Simulation summary

Formula; Symmetry; System; lab value; Functional; Remark; Volume [Å³ per atom]
LaAgMo2O8; I-4; -; -; SevenNet-l3i5 (machine-learned potential); -; 14.5
Cr4Ru; No. 87; -2% biaxial strain parallel to (001); -; PET-OMAD-S (machine-learned potential); -; 11.4
Ta3AlC2 MAX phase; -; pressurized to 4 GPa; Ta3AlC2 (P63/mmc) at ambient pressure: volume 13.18 Å³/atom (293 K, diffraction); TM; -; 12.9
CdZn3SeTe3; No. 160; -; -; r²SCAN; -; 28.6
YZr2B6; P6/mmm; -; -; r²SCAN; -; 10.8
cubic Laves phase TaCr2; -; uniaxial strain ε = -2% along [111]; unstrained TaCr2 (P63/mmc): volume 14.11 Å³/atom (diffraction); r²SCAN; -; 13.6
BaV2As2O11; R-3m; -; -; PBEsol; -; 14.0
TaNb3Ni2; No. 38; -; -; HSE06; -; 15.3
Nb4CN3; No. 10; -; -; BLYP; -; 11.3
HfVCS; No. 187; -; -; PET-MAD-S 1.6 (machine-learned potential); -; 13.2
ScRuCo2C; No. 123; +2% biaxial strain parallel to (001); -; HSE06; doubtful; 12.5
SrMgAuGa; No. 160; -; -; r²SCAN; -; 25.6